First-principles data

Compound	Symmetry	System	experimental value	Functional	Remark	Result
ordered Zr0.5Ti0.5SSe	Pm	-	-	PBE+D3(BJ)	-	lattice constant a 5.782 Å; lattice constant b 3.556 Å; lattice constant c 6.160 Å; density 4.736 g/cm³; mean distance to the nearest neighbour 2.494 Å; β of the conventional cell 90.11 °
SSeW	R3m	-	-	PBE+D3(BJ)	-	lattice constant a 3.219 Å; lattice constant c 18.62 Å; density 8.788 g/cm³; mean distance to the nearest neighbour 2.452 Å; mean spacing of the layers 6.207 Å
SnSi4C5	P3m1	In substituting for Sn, 1 in 4	-	DFT-PBE	-	lattice constant a 3.186 Å; lattice constant c 13.23 Å; mean distance from the doped site to its 4 nearest neighbours 2.143 Å; change in volume per atom -0.178 %
PtTe	R-3m	Sb substituting for Te (Sb_Te), +1% biaxial strain in the (0001) plane, 1/14 doping	-	DFT-PBEsol	-	lattice constant a 4.002 Å; lattice constant c 19.55 Å; mean distance from the doped site to its 3 nearest neighbours 2.610 Å; change in volume per atom -0.379 %
FeRu2V	Fm-3m	Mo substituting for vanadium (Mo_V), on 1 of 8 sublattice sites	-	DFT-PBEsol	-	lattice constant a 5.923 Å; mean distance from the doped site to its 8 nearest neighbours 2.601 Å; change in volume per atom 0.758 %
ordered AlP0.25As0.75	R3m	Se substituting for P (Se_P), on 1 of 4 sublattice sites	-	DFT-r2SCAN	-	lattice constant a 3.993 Å; lattice constant c 38.85 Å; mean distance from the doped site to its 4 nearest neighbours 2.551 Å; change in volume per atom 0.452 %
CaIn2P2	P63/mmc	-	a = 4.022, c = 17.408 Å (single crystal, 90 K, single-crystal X-ray diffraction)	DFT-PBEsol	-	lattice constant a 4.015 Å; lattice constant c 17.28 Å; density 4.566 g/cm³; mean distance to the nearest neighbour 2.662 Å; shortest distance between two atoms 2.600 Å
Al2AsInSr	P3m1	Sb substituting for As (Sb_As), on 1 of 6 sublattice sites	-	DFT-PBEsol	-	lattice constant a 4.411 Å; lattice constant c 7.588 Å; mean distance from the doped site to its 4 nearest neighbours 2.834 Å; change in volume per atom 1.528 %
AlLaO3	Imma	Ce substituting for La (Ce_La), x_Ce = 12.5%	-	DFT-PBEsol	-	lattice constant a 5.336 Å; lattice constant b 7.529 Å; lattice constant c 5.360 Å; mean distance from the doped site to its 12 nearest neighbours 2.666 Å; change in volume per atom -0.218 %
ordered Ga0.2Al0.8P	I-4	Si substituting for P (Si_P) (next to 4 Al), on 1 of 15 sublattice sites	-	DFT-PBEsol	-	lattice constant a 8.685 Å; lattice constant c 5.457 Å; mean distance from the doped site to its 4 nearest neighbours 2.418 Å; change in volume per atom 0.881 %
ScLaBiFeO6	R3	-	-	DFT-PBEsol	not the ground state	lattice constant a 5.652 Å; lattice constant c 13.83 Å
Mo3S4Se2	-	As substituting for S (As_S) (site 4 of 4) in a sheet, on 1 of 12 sublattice sites	-	DFT (LDA)	-	lattice constant a 3.163 Å; lattice constant b 16.42 Å; height between the outermost atoms 3.482 Å; mean distance from the doped site to its 3 nearest neighbours 2.556 Å; change in area per atom 0.088 %